First-principles data

crystal; symmetry; case; method; result; measured
tetragonal ScNbTe₂; P4mm; -; the learned potential PET-MAD, at its own relaxed structure and not DFT's; "equilibrium volume predicted by a machine-learned interatomic potential 25.32 Å³/atom; MLFF-predicted E_form after MLFF relaxation -0.839 eV atom⁻¹; MLIP energy above competing phases (MLIP-relaxed structures) 206 meV/atom"; -
rhombohedral ThNF; R3̄m; -; r2SCAN+rVV10; heat of formation -3.18 eV atom⁻¹; -
orthorhombic PdSnTe; Pca2₁; -; r2SCAN+rVV10; magnetic moment 0.00 μ_B/atom; -
rhombohedral Li₂Mg₂HgCd₅; R3̄m; -; r²SCAN; "solar absorption efficiency of a flat surface 20 %; −Re(ε)/Im(ε) at a wavelength of 300 nm 3.19; reflectivity at 300 nm 82 %; visible light transmittance of a film 10 nm thick 16 %; variation of reflectance R with polarisation at 300 nm 4 points; middle principal plasma frequency normalised by the highest 1"; -
tetragonal GaAsO₄; I4̄; window: 120 400; PBEsol; "wavenumber of the most intense Raman band in the 120–400 cm⁻¹ region 388 1/cm; Raman efficiency of the most intense line between 120 and 400 cm⁻¹ 282.2 10⁻⁹ per cm and steradian; total Raman efficiency S_tot in the 120–400 cm⁻¹ window without LO lines 333.2 10⁻⁹ per cm and steradian; area of the most intense Raman band in the 120–400 cm⁻¹ range as a percentage of the full-spectrum area 63 %; highest Γ-point phonon frequency without LO–TO splitting 882 1/cm"; -
monoclinic AgAuCl₄; C2/c; -; r2SCAN+rVV10; "theoretical density 5.15 g/cc; energy above the convex hull of competing phases -46 meV/atom; crystal binding energy relative to isolated atoms 2.61 eV atom⁻¹"; -
gamma-MnS; P6₃mc; -; r²SCAN; "electron density-of-states effective mass 3.20 m_0; electron effective mass in the lightest direction 1.52 m_0; electron effective mass in the heaviest direction 5.43 m_0; vertical energy gap from the conduction band edge to the next band up 0.11 eV; hole density-of-states effective mass 6.59 m_0; minimum eigenvalue of the hole effective-mass tensor 3.77 m_0"; -
trigonal InSbSe; P3m1; -; r2SCAN+rVV10; magnetic moment 0.00 μ_B/atom; -
orthorhombic Cs₂SnS₃; Cmcm; -; DD-r2SCANH with spin-orbit coupling; calculated band gap Eg 3.02 eV; -
LaAlTeO6; P312; -; HSE06; "calculated minimum vertical gap between the valence and conduction bands 5.75 eV; calculated SOC-corrected band gap 5.47 eV"; -
tetragonal CsAgHg₃O₄; P4̄2m; -; r²SCAN; "theoretical density 7.55 g/cc; energy above the convex hull of competing phases 22 meV/atom; crystal binding energy relative to isolated atoms 2.36 eV atom⁻¹"; -
Sn3SeS2; Ama2; -; r2SCAN, of the electrons alone, at long wavelengths; "refractive index n 3.518; birefringence δ 0.542"; -
Mg2Rh; I4/mmm; -; PBEsol; phonon-limited (1/ρ)(dρ/dT) at T = 300 K 0.37 % per K; -
monoclinic TlSeH; P2₁/m; -; r²SCAN; "theoretical density 6.41 g/cc; energy above the convex hull of competing phases -3 meV/atom; crystal binding energy relative to isolated atoms 2.57 eV atom⁻¹"; -
orthorhombic Sb₂O₃; Cmc2₁; -; HSE06; "calculated minimum vertical gap between the valence and conduction bands 3.85 eV; calculated SOC-corrected band gap 3.84 eV"; "Sb2O3 (Pccn): band gap 3.32 eV (powder, UV-Vis diffuse reflectance); Sb2O3 (phase not stated): band gap 4.2 eV"
hexagonal ScMoCN; P6₃mc; -; r²SCAN; calculated band gap Eg 0.00 eV; -
orthorhombic Ti₂ZnB₂; Cmmm; -; PBEsol; square-wire resistivity ρ (w = 8 nm, T = 300 K) 25.0 μΩ cm; -
rhombohedral Tl₂O; R3̄m; -; r²SCAN; electron band mass 0.20 m_0; -
orthorhombic LiMoO₃; Imm2; -; r2SCAN, from the optical spectrum; Drude plasma energy ħω_p 4.86 eV; -
rhombohedral InF₃; R3̄c; -; r²SCAN; "optical dielectric constant 2.22; lowest optical phonon frequency at Γ 117 1/cm; highest Γ-point phonon frequency including LO–TO splitting 602 1/cm"; -
triclinic Rb₂Hg₃Se₄; P1̄; -; r2SCAN+rVV10; "theoretical density 6.65 g/cc; energy above the convex hull of competing phases 12 meV/atom; crystal binding energy relative to isolated atoms 2.34 eV atom⁻¹"; -
B2 CsF; -; -; r2SCAN, of the electrons alone, at long wavelengths; "refractive index n 1.590; birefringence δ 0.000"; CsF (Fm-3m): refractive index 1.48 (emission peak 390 nm)
AgI; P-3m1; -; HSE06; calculated band gap Eg 2.56 eV; AgI (phase not stated): band gap 2.8 eV (direct)
rhombohedral AlBO₃; R3̄c; -; r²SCAN; "theoretical density 4.04 g/cc; energy above the convex hull of competing phases 1003 meV/atom; crystal binding energy relative to isolated atoms 5.62 eV atom⁻¹"; -
rhombohedral Pt₂BeGa₂Si; R3m; -; r²SCAN; magnetic moment 0.00 μ_B/atom; -
triclinic IrI₂Cl; P1̄; -; derived from perturbation theory for the dielectric response (r2SCAN); partial birefringence nγ − nβ 0.165; -
orthorhombic K₂Cu₃InSe₄; Pmc2₁; temperature: 300; Boltzmann equation in PET-MAD, on a structure that the potential relaxed and DFT didn't; MLIP-BTE average phonon linewidth normalized by frequency at 300 K 16.7 %; -
rhombohedral NaGe₂As₂; R3̄m; -; r2SCAN+rVV10; heat of formation -0.20 eV atom⁻¹; -
hexagonal BaSmO(BO₃); P6̄m2; -; PBEsol; heat of formation -3.06 eV atom⁻¹; -
cubic BaPtP; P2₁3; -; r²SCAN; "solar absorption efficiency of a flat surface 58 %; −Re(ε)/Im(ε) at a wavelength of 800 nm 0.00; reflectivity at 800 nm 35 %; visible light transmittance of a film 10 nm thick 33 %; variation of reflectance R with polarisation at 800 nm 0 points; middle principal plasma frequency normalised by the highest 1"; -
KSrF3; R3c; -; r²SCAN; "optical dielectric constant 1.95; lowest optical phonon frequency at Γ 109 1/cm; highest Γ-point phonon frequency including LO–TO splitting 401 1/cm; average polar-mode frequency ⟨ω⟩ 166 1/cm"; -
Ti2BeAlB; Amm2; -; r²SCAN; room-temperature resistivity 21.3 μΩ cm; -